DFT results

Q: What does PBE give for ordered Hg0.2Zn0.8Se0.8Te0.2 (100) in Imm2 (4.2 Å film)?
A: The computed band gap is 1.7 eV.

Task: estimate the PBE result for O3 Si1 Zn1 in C2/m.
Answer: computed band gap 2.9 eV

Q: What does HSE06 give for Cd3ZnSSe3 in Cm?
A: The computed band gap is 1.7 eV.

Task: estimate the HSE06@PBE result for ordered Sn0.5Ge0.5S0.5Te0.5 (010) in Cm (8.4 Å film).
Answer: computed band gap 1.3 eV

In the lab, bulk LiNbO3 (R3c) shows a band gap of 4.0 eV (approximate value).
Task: estimate the HSE06@PBE result for the (11-20) surface of ferroelectric LiNbO3 in R3c (5.1 Å film).
Answer: computed band gap 5.5 eV

Task: estimate the PBEsol result for ordered Mg0.75Zn0.25O in Pm-3m.
Answer: computed band gap 2.1 eV

Q: What does r2SCAN+D3(BJ)-ATM give for C1 Cs1 N1 S1 in Pnma?
A: The computed band gap is 4.7 eV.

As measured, bulk AlN (wurtzite, P63mc) has a band gap of 6.2 eV (300 K, direct).
Task: estimate the PBE result for a sheet of AlN in P-6m2 (3 layers).
Answer: computed band gap 2.4 eV

Q: What does PBE give for ordered SrZr0.5Ti0.5O3 in P4/mmm?
A: The computed band gap is 2.4 eV.

Q: What does PBE give for a two-dimensional (2D) nanosheet of ordered Sn1.5Ge1.5H?
A: The computed band gap is 0.0 eV.

Task: estimate the HSE06 result for a two-dimensional (2D) nanosheet of Hf1 S1 Se1.
Answer: computed band gap 1.4 eV

Task: estimate the PBEsol result for Ge2 N1 O1 P1 in Cc.
Answer: computed band gap 2.1 eV

In experiments on Si (Fd-3m), the band gap is 1.1 eV (bulk).
Q: What does r2SCAN give for Si-I?
A: The computed band gap is 0.8 eV.

Q: What does PBE give for ordered Ba0.5Sr0.5Hf0.5Ti0.5O3 in F-43m?
A: The computed band gap is 2.4 eV.

Task: estimate the PBEsol result for Fe1 Hf1 Sc3 Te2 Zr2 in Pm (remark: doubtful).
Answer: computed band gap 0.0 eV

Task: estimate the PBE0@PBE result for Br1 Pb1 S2 Sb1 in C2/m.
Answer: computed band gap 2.5 eV

Q: What does HSEsol give for B20 CoSi in P213?
A: The computed band gap is 0.0 eV.

Q: What does PBEsol give for Cd6 Hg5 Mg1 S6 Te6 in P31m?
A: The computed band gap is 0.0 eV.

In experiments on YTaO4 (P2/c), the optical gap is 5.1 eV (at an unstated temperature, from absorption and luminescence, on a powder).
Task: estimate the HSE06@PBE result for M'-YTaO4.
Answer: computed band gap 5.9 eV

Q: What does HSE06@PBE give for the (010) surface of cotunnite-type CaH2 in Pnma (3.6 Å film)?
A: The computed band gap is 4.9 eV.

Task: estimate the HSE06@PBE result for ordered In0.25Ga0.75Se0.5S0.5 in Pm.
Answer: computed band gap 1.7 eV

Q: What does HSE03 give for ilmenite NiTiO3 (10-11) (8.4 Å film)?
A: The computed band gap is 3.3 eV.

Measurements on ZrO2 (phase not stated) find a band gap of 5.8 eV (gate oxide).
Q: What does HSE06@PBE give for the (100) surface of ZrO2 in Pca21 (10.5 Å film)?
A: The computed band gap is 5.4 eV.

In the lab, Al1 As1 (zincblende, F-43m) shows a band gap of 2.15 eV (298 K).
Task: estimate the PBEsol result for Al1 As1 in C2/m (remark: doubtful: the gap is so narrow that the bands may be crossed or inverted).
Answer: computed band gap 0.1 eV

In the lab, bulk OsP2 (Pnnm) shows an optical gap of 1.2 eV (ceramic, 298 K, diffuse reflectance).
Task: estimate the HSE06 result for marcasite-type OsP2 (010) (5.9 Å film).
Answer: computed band gap 0.9 eV

Task: estimate the rev-vdW-DF2 result for a sheet of AlCl3 in C2/m (2 layers).
Answer: computed band gap 5.3 eV

Q: What does r2SCAN give for La2WO6 in R-3?
A: The computed band gap is 3.3 eV.

Task: estimate the HSE06@PBE result for a two-dimensional (2D) nanosheet of ordered W0.5Mo0.5S0.5Se1.5 in Pmn21 (1 layer).
Answer: computed band gap 2.1 eV

Q: What does r2SCAN give for Ga3 Gd1 O6 in R3?
A: The computed band gap is 3.6 eV.

Q: What does PBE0@PBE give for BAl2N3 in Cm?
A: The computed band gap is 6.4 eV.

Task: estimate the PBEsol result for As1 Ti1 (11-20) in P63/mmc (5.4 Å film).
Answer: computed band gap 0.0 eV

In experiments on bulk HfO2 (phase not stated), the band gap is 5.5 eV (bulk).
Task: estimate the PBE result for tetragonal HfO2 (100) (7.2 Å film).
Answer: computed band gap 3.8 eV